Computed values

## ordered Mg$_{0.25}$Zn$_{0.75}$Te (space group Amm2), +1.5% biaxial strain in the (001) plane, other dimensions held
DFT (PBEsol) results
theoretical smallest direct gap: 1.111 eV
experiment: unstrained Mg0.25Zn0.75Te (alloy, F-43m): band gap = 2.4 eV (UV-vis-NIR transmittance)

## Zn$_2$CdSnO$_4$ (space group Amm2)
WC results
theoretical smallest direct gap: 1.141 eV

## BiLi$_2$SbO$_6$ (space group P4/m), at 3 GPa
DFT (PBE) results
remark: doubtful: the gap is so narrow that the bands may be crossed or inverted
theoretical smallest direct gap: 0.654 eV

## ZnSn$_3$O$_4$, ultrathin sheet, +1.5% biaxial strain in its plane
HSE06@PBE results
theoretical smallest direct gap: 3.576 eV

## ordered Cd$_{0.5}$Zn$_{0.5}$Te (space group P$\bar{4}$m2)
DFT (PBE) results
theoretical smallest direct gap: 0.726 eV

## ordered Cd$_{0.75}$Zn$_{0.25}$Se (space group Cm), -2% biaxial strain in the (010) plane
HSE06@PBE results
theoretical smallest direct gap: 1.603 eV

## Na$_6$SiWO$_8$ (space group P2)
DFT-LDA results
theoretical smallest direct gap: 2.948 eV

## ordered Sn$_{0.25}$Si$_{0.75}$O$_2$ (space group P2/m)
PBE+D3 results
theoretical smallest direct gap: 2.749 eV

## tetragonal PbTiO3 (space group P4mm), +3% uniaxial strain along [100], other dimensions held
HSE06 hybrid DFT results
theoretical smallest direct gap: 3.920 eV

## SnSi$_2$O$_6$ (space group C2/c), +0.5% biaxial strain in the (100) plane
HSE06@PBE results
theoretical smallest direct gap: 5.196 eV

## ordered W$_{0.5}$Mo$_{0.5}$O$_3$ (space group P4cc), -1% biaxial strain in the (100) plane
PBE0@PBE results
theoretical smallest direct gap: 3.082 eV

## scandium oxide (Sc$_2$O$_3$) (space group R3m), -1% uniaxial strain along [1-100]
GLLB-SC results
theoretical smallest direct gap: 6.438 eV
experiment: unstrained Sc2O3 (cubic, Ia-3): band gap = 6.0 eV

## PtO2, sheet
HSE06 hybrid DFT results
theoretical smallest direct gap: 3.859 eV

## MoSSe (space group P$\bar{6}$m2), +5.4% shear strain between [1-100] and [11-20]
HSE06@PBE results
theoretical smallest direct gap: 1.466 eV

## silver copper sulfide (AgCuS) (space group Cmcm)
PBE+D3 results
theoretical smallest direct gap: 0.351 eV
experiment: AgCuS (room-temperature orthorhombic (beta), Cmc21): band gap = 0.9 eV (optical diffuse reflectance)

## lead bromide (PbBr$_2$), ultrathin sheet
DFT-LDA results
theoretical smallest direct gap: 2.987 eV